N12 gives PdCd3 in P63/mmc a D(E) averaged from about 0.4 eV below to about 0.4 eV above E_F of 0.369 states/eV per atom.
PBEsol gives the (1 0 0) facet of Pt4Cu3Al in C2/m (3.9 Å thick layer) a specific surface energy of 2.1 J m-2.
N12 predicts that Ag_In in Rh3In3Ga in R-3m (with 8.33% silver) has a D(E) averaged from about 0.4 eV below to about 0.4 eV above E_F of 0.489 states/eV per atom.
AM05 gives V5MoSi2 in P-4m2 a D(E) averaged from about 0.4 eV below to about 0.4 eV above E_F of 1.081 states/eV per atom.
r2SCAN+D4 predicts that a 2D sheet of In2S2Se in R-3m (2-layer stack) (remark: doubtful: the cells may differ in a second way, such as a distortion that only some of them made, so their differences needn't come from the stated change) has a cleavage energy of 0.2 J m-2.
PBEsol gives neutral W_Ti in TiTa2W5 in I4/mmm (32-atom supercell, referenced to the pure elements) an E_f of -0.3 eV.
r2SCAN+rVV10 gives a 2D sheet of SnGeTe2 in Pmc21 (2-layer stack) (remark: doubtful: the cells may differ in a second way, such as a distortion that only some of them made, so their differences needn't come from the stated change) a VBM depth below vacuum of 3.9 eV.
PBEsol predicts that neutral Ag_Ca in CaAgAl6 in P4/mmm (periodic cell with 32 atoms) has a D(E) averaged from about 0.4 eV below to about 0.4 eV above E_F of 0.313 states/eV per atom.
HSE06 predicts that the (0 1 0) facet of LaCrSe3 in Pnma (5.9 Å thick layer) has a largest local spin magnetic moment μ_spin of 3.153 μB.
r2SCAN predicts that the (100) surface of Ta2NiGe in P21/m (9.6 Å film) has a mean NN distance of 2.478 Å, a slab thickness between the outermost nuclei of 7.136 Å and a minimum distance between any two atoms of 2.393 Å.
sX-LDA gives the (1 0 0) facet of RbKMgH4 in I4mm (8.1 Å thick layer) a CBM depth below vacuum of 0.9 eV.
r2SCAN gives Hg_Al in Zr5AlSb3 in P63/mcm (sublattice concentration 1/4) a ΔE_sub of 0.5 eV.
HSE06 predicts that MgSc2Au4Al in R-3m has a D(E) averaged from about 0.4 eV below to about 0.4 eV above E_F of 0.373 states/eV per atom.
LDA predicts that a sheet of MgVI4 in P2/m (2 layers) has a VBM depth below vacuum of 4.7 eV.
r2SCAN predicts that Ca2RuPt3Si4 in P-4m2 has a D(E) averaged from about 0.4 eV below to about 0.4 eV above E_F of 0.356 states/eV per atom.
r2SCAN-L gives Rb4Au2O in P-1 a theoretical largest energy gap near the Fermi level of 0.615 eV and a theoretical HOMO-LUMO energy gap ΔE_HL of 0.615 eV.
HSE06 predicts that Cs2PoI6 in Fm-3m has a cell length a of 12.09 Å, a volumetric mass density of 4.651 g/cm^3, a mean NN distance of 3.275 Å and a minimum distance between any two atoms of 2.990 Å. In experiments on Cs2PoI6 (Fm-3m), a = 11.79 Å.
PBEsol gives a (010) surface slab of CaAgGe2 (approximately 8 Å thick, indexed in the ordered unit cell, with Cu on the outermost Ag sites) a D(E) averaged from about 0.2 eV below to about 0.2 eV above E_F of 0.518 states/eV per atom.
r2SCAN predicts that neutral V_Si (site 4 of 8) in SnGe5Si8 in Cm (periodic cell with 42 atoms) (remark: doubtful: the moment doesn't fit the electron count, so bands are partly filled on this k-mesh) has a net magnetic moment of the simulation cell (spin only) of 0.771 μB and a largest local spin magnetic moment μ_spin of 0.240 μB.
SevenNet-0 (machine-learned potential) predicts that neutral In_Ga in InGaF6 in P-31c (48-atom supercell, referenced to the pure elements) has an E_f of 0.5 eV.
r2SCAN predicts that a (001) film of ZrTaSi (about 7 Å thick (on the ordered crystal's own axes), with Ti for the outermost Zr) has a D(E) averaged from about 0.2 eV below to about 0.2 eV above E_F of 0.722 states/eV per atom.
LDA predicts that the (001) surface of CaBi2O4 in C2/m (12.2 Å film) (remark: doubtful: it includes the strain energy of another functional's geometry) has a specific surface energy of 0.4 J m-2.
PET-OMat-S (machine-learned potential) predicts that Ba2MgBi2 in Ibam has a volume of 41 Å3/atom.
vdW-DF2 gives TiAu2 in I4/mmm a total magnetic moment per atom of 0.2 μ_B/atom.